Crystal & Symmetry & System & Method & Remark & Result & lab value \\
\hline
tetragonal TmMn$_2$Ge$_2$ & I4/mmm, #139 & -3% biaxial strain parallel to (110) & rMS-RPBEl & - & net spin moment 1.16 Bohr magnetons per atom & - \\
orthorhombic Fe$_5$Ir & Cmmm, #65 & - & N12 & - & DOS within ~0.2 eV of E$_F$ 0.941 states/eV per atom; spin polarisation near the Fermi level 17.05 %; maximum atom-resolved spin moment 2.495 μ_B & - \\
TiTaS2Te2 & P3m1 & on the lattice of ZrTaS2Te2 & PBEsol+DMFT & - & calculated VBM–CBM gap 0.00 eV & - \\
D03 Fe$_3$Ga & - & - & r²SCAN & - & calculated VBM–CBM gap 0.00 eV & - \\
orthorhombic Ti$_5$Cu$_6$Al & Immm, #71 & -0.8% biaxial strain parallel to (010) & CHGNet 0.3.0 (machine-learned potential) & - & E$_{strain}$ 0.177 meV/atom; ⟨σ$_∥$⟩ (tension positive) -0.258 GPa & - \\
V2CuSi & Ama2 & on the lattice of V2CuGa & GGA-PBEsol & doubtful & DOS within ~0.2 eV of E$_F$ 0.888 states/eV per atom & - \\
orthorhombic Ti$_3$Ni$_4$Ge$_4$ & Immm, #71 & - & r²SCAN & - & volume per atom 13.7 A^3/atom & - \\
monoclinic NbSn$_3$S$_2$Se$_6$ & P2/m, #10 & -1.5% [001] uniaxial strain & r2SCAN+rVV10 & - & a-axis length 6.142 Å; cell parameter along the b axis 3.709 Å; cell parameter along the c axis 13.08 Å; mass density 5.501 g/cm3; mean nearest-neighbour distance 2.604 Å; shortest center-to-vertex distance in the S coordination polyhedron 2.575 Å & - \\
hexagonal Ta$_2$RuAl$_3$ & P6$_3$/mmc, #194 & - & r²SCAN & - & DOS within ~0.4 eV of E$_F$ 0.607 states/eV per atom & - \\
monoclinic Sr$_2$SnF$_8$ & C2/m, #12 & - & r²SCAN & - & calculated VBM–CBM gap 5.34 eV & - \\
tetragonal Co$_2$B & I4/mcm, #140 & +1.2% biaxial strain parallel to (001) & r²SCAN & doubtful & volume per atom 8.7 A^3/atom & unstrained Co2B (I4/mcm): volume 8.85 Å³/atom (diffraction) \\
orthorhombic Co$_3$Pd$_4$Ni & Pmm2, #25 & +1% [010] uniaxial strain & PET-OMat-S (machine-learned potential) & - & volume per atom 13.3 A^3/atom & - \\